Computed values

compound, symmetry, case, theory, average volume per atom [A^3/atom], experiment
3C-SiC, F-43m, +3% biaxial strain in the (111) plane, RPBE, 11.2, unstrained SiC (F-43m): volume 10.35 Å³/atom (diffraction)
VLiAsO5, Pnma, uniaxial strain ε = +1.5% along [100], SevenNet-0 (machine-learned potential), 12.0, unstrained VLiAsO5 (Pnma): volume 11.39 Å³/atom (diffraction)
B4Ge, R-3m, -, r2SCAN meta-GGA, 9.7, -
CuGaS2, Fdd2, -, WC, 18.6, CuGaS2 (I-42d): volume 18.75 Å³/atom (diffraction)